{"compound": "NiMn2Se3", "space_group": "P21/m", "method": "r²SCAN+rVV10", "C46 [GPa]": 4.7}
{"compound": "V2RhS6", "space_group": "C2/m, no. 12", "method": "r²SCAN+rVV10", "Rh–S nearest-neighbor distance [angstrom]": 2.30, "V–S nearest-neighbor distance [angstrom]": 2.35}
{"compound": "In6Zr5Hf", "space_group": "Immm, no. 71", "method": "r2SCAN meta-GGA", "absorptive part of the interband relative permittivity at 0.5 eV": 23, "absorptive part of the interband relative permittivity at 0.75 eV": 16, "absorptive part of the interband relative permittivity at 1 eV": 13, "absorptive part of the interband relative permittivity at 1.25 eV": 19, "absorptive part of the interband relative permittivity at 1.5 eV": 19, "absorptive part of the interband relative permittivity at 2 eV": 17}
{"compound": "Cu3Rb2F8", "space_group": "C2/m, no. 12", "method": "r2SCAN meta-GGA", "Cu–F nearest-neighbor distance [angstrom]": 1.88, "Rb–F nearest-neighbor distance [angstrom]": 2.70}
{"compound": "LiMnP4O12", "space_group": "P1", "method": "r²SCAN+U shifted to the HSE06 gap", "refractive index at 589 nm for light polarized at 43° to b": 1.57, "refractive index at 589 nm at 42° to the c axis": 1.60, "refractive index for 589 nm light polarised at an angle of 32° to the a-axis": 1.68}
{"compound": "Ca3Sb4", "space_group": "Cmcm, no. 63", "method": "r²SCAN+rVV10", "perceptual lightness L*": 77, "a*": 0.00, "colour coordinate b*": 0.00, "chroma in the CIE L*a*b* colour space": 0.00}
{"compound": "HgSbP", "space_group": "P3m1, no. 156", "method": "r²SCAN+rVV10", "G [GPa]": 16.7, "Young's modulus [GPa]": 43.7, "Poisson's ratio ν": 0.31, "density [g/cm^3]": 8.17, "B [GPa]": 36.1, "universal anisotropy index A^U": 5.6}
{"compound": "C15H13N3O3", "space_group": "P-1, no. 2", "method": "r²SCAN+rVV10", "effective hole mass along a direction 2 degrees from the crystallographic b axis [m0]": 3.4}
{"compound": "InAu3Sb", "space_group": "Cmcm, no. 63", "method": "r2SCAN meta-GGA", "density [g/cm^3]": 11.6}
{"compound": "Ga2Ca2Sr", "space_group": "P4/mbm, no. 127", "method": "r2SCAN meta-GGA", "perceptual lightness L*": 88, "a*": -6, "colour coordinate b*": 7, "chroma in the CIE L*a*b* colour space": 9}
{"compound": "Al2MgSr", "space_group": "Cmcm, no. 63", "method": "r2SCAN meta-GGA", "bulk modulus K [GPa]": 42}
{"compound": "C14H11ClN2O4S", "space_group": "P21", "method": "r²SCAN+rVV10", "energy above the ground-state hull [meV per atom]": 264, "cohesive energy of the solid [eV/atom]": 5.07, "density [g/cm^3]": 1.69}
{"compound": "Sr3Au6Sn2Si", "space_group": "P-3m1", "method": "r2SCAN meta-GGA", "R at λ = 450 nm [%]": 56, "R at λ = 550 nm [%]": 46, "R at λ = 633 nm [%]": 52, "R at λ = 650 nm [%]": 53}
{"compound": "LiPF6", "space_group": "R-3", "method": "HSE06 hybrid DFT", "calculated band gap [eV]": 10.8}
{"compound": "La3NiRh2In2Sn", "space_group": "Amm2", "method": "r2SCAN meta-GGA", "width of the energy range where the principal components of Re ε differ in sign [eV]": 0.00, "mean interband ε″ (800–2500 nm)": 34}
{"compound": "TcK3O5", "space_group": "P3_121, no. 152", "method": "r2SCAN meta-GGA", "E_form [eV/atom]": -1.8}
{"compound": "Y4NiBi", "space_group": "P21/m", "method": "r2SCAN meta-GGA", "ρλ figure of merit along the worst transport axis [×10⁻¹⁶ Ω m²]": 49.3, "spin polarisation of the current [%]": 16}
{"compound": "RhSc3O", "space_group": "Cmcm, no. 63", "method": "r2SCAN meta-GGA", "Sc 3d PDOS per atom integrated over occupied states": 1.7, "occupied Sc 3d band center relative to the Fermi level [eV]": -2.12, "Rh 4d PDOS per atom integrated over occupied states": 8.4, "occupied Rh 4d band center relative to the Fermi level [eV]": -2.92, "O 2p PDOS per atom integrated over occupied states": 5.0, "occupied O 2p band center relative to the Fermi level [eV]": -6.38}
{"compound": "Sn4Na9", "space_group": "P6_3/mmc, no. 194", "expt.": "Sn4Na9 (Cmcm): volume 28.99 Å³/atom (diffraction)", "method": "r2SCAN meta-GGA", "average volume per atom [Å^3/atom]": 28}
{"compound": "Mo7Ta", "space_group": "Pmmm, no. 47", "method": "r2SCAN meta-GGA", "absorptive part of the interband relative permittivity at 0.5 eV": 32, "absorptive part of the interband relative permittivity at 0.75 eV": 25, "absorptive part of the interband relative permittivity at 1 eV": 27, "absorptive part of the interband relative permittivity at 1.25 eV": 31, "absorptive part of the interband relative permittivity at 1.5 eV": 32, "absorptive part of the interband relative permittivity at 2 eV": 28}
{"compound": "C10H14O", "space_group": "Cmc2_1, no. 36", "method": "HSE06 hybrid DFT", "calculated Eg^dir [eV]": 5.18, "calculated band-gap energy (incl. SOC) [eV]": 5.18}
{"compound": "C26H36Cd2N2S6", "space_group": "P-1, no. 2", "method": "r²SCAN+rVV10", "electron band mass [m0]": 5.90}
{"compound": "RhNiNb2", "space_group": "I4/mmm, no. 139", "method": "r2SCAN meta-GGA", "average partial charge on niobium by Bader partitioning [e]": 0.90, "average partial charge on nickel by Bader partitioning [e]": -0.65, "average partial charge on rhodium by Bader partitioning [e]": -1.16}
{"compound": "rhombohedral double perovskite MnNiLa2O6", "expt.": "MnNiLa2O6 (phase not stated): band gap 1.08 eV (direct)", "method": "HSE06 hybrid DFT", "calculated band gap [eV]": 2.7}